First-principles data

vdW-DF-C09 predicts that Cu2 Ge1 Hg1 Se3 Te1 (Ama2) (remark: doubtful: it includes the strain energy of another functional's geometry) has a heat of formation of -0.10 eV/atom. PBEsol gives Al1 Co2 Ni1 Pt2 (C2/m) (+1.5% uniaxial deformation along [001]) a net magnetization of 0.62 μB per atom. PBEsol gives Bi2 O6 Pb1 (P-31m) (P = 7.5 GPa) a calculated E_gap of 0.15 eV. Experimentally, Bi2 O6 Pb1 (PbSb2O6 type, P-31m) at ambient pressure has a band gap of 1.92 eV. AM05 gives NbMo4 (C2/m) a density of states within about 0.2 eV of the Fermi energy of 0.530 states/eV per atom. DD-r2SCANH predicts that Na1 O8 Sc1 W2 (P-3m1) has an optical absorption threshold at 10 per micron of 7.579 eV, a reflectance at 589 nm of 7.635 %, a real part of the complex refractive index at 589 nm of 1.764, an extinction coefficient at 589 nm of 0.000, a real part of the complex refractive index at 193 nm of 2.078 and an extinction coefficient at 193 nm of 0.000. r2SCAN+rVV10 gives SnH3Cl (Cmc21) a mh* (harmonic average over directions) of 1.706 m₀. PBEsol predicts that Ni4 Sc1 Zn1 (F-43m) has a ν_VRH of 0.304, a polycrystalline P-wave velocity of 5.957 km/s, a transverse sound velocity vt of the polycrystalline aggregate of 3.162 km/s and a Debye temperature ΘD from the average sound velocity of 455.6 K. LDA gives As1 Pd1 Pt2 Te1 (P21/m) a density of states within about 0.2 eV of the Fermi energy of 0.491 states/eV per atom. r2SCAN+D3(BJ) predicts that Re3 S6 Se4 W2 (Cm) (P = 8 GPa) has a unit cell dimension a of 14.93 Å, a unit cell dimension b of 3.111 Å, a lattice parameter c of 10.97 Å, a theoretical density of 9.395 g/cm³, a mean nearest-neighbor separation of 2.392 Å and a minimum distance from Se to its nearest neighbors of 2.432 Å. r2SCAN+D3(BJ) predicts that C18H16N2O4 (P-1) (P = 3 GPa) has a lowest ω_opt(Γ) (< 0 if imaginary) of 74.76 1/cm. PBEsol predicts that P1 Se1 V1 (Immm) (+0.75% biaxial strain parallel to (001)) has a volume per atom of 15.0 A^3/atom. r²SCAN gives Ag2LaYS4 (I-4m2) an electron band mass of 0.28 m₀. rVV10 predicts that Ga2In2Se3Te3 (P2/m) (remark: without LO-TO splitting) has a maximum zone-center phonon frequency (no LO-TO splitting) of 187 1/cm. r²SCAN gives Ca1 Pb1 S1 Se1 (P4mm) a heat of formation of -1.52 eV/atom. PBEsol+D3(BJ) gives InS (Pnnm) (+1.5% uniaxial strain along [001]) a calculated E_gap of 1.64 eV. When unstrained InS (Pnnm) is measured, the band gap is 1.9 eV (single crystal, 300 K, optical measurements). r2SCAN+SOC gives face-centered cubic Co a density of states within about 0.2 eV of the Fermi energy of 0.656 states/eV per atom, a max. atomic spin moment ms of 1.878 μB, a largest orbital moment magnitude on any atom of 0.070 μB and a total energy with respect to the Pm-3n structure of -88.20 meV per atom. In experiments on Co (cubic close-packed (fcc), nanocrystalline, Fm-3m), the ordered moment is 1.8 μB (film, 21.6 nm, for Co, 300 K, SQUID magnetometry).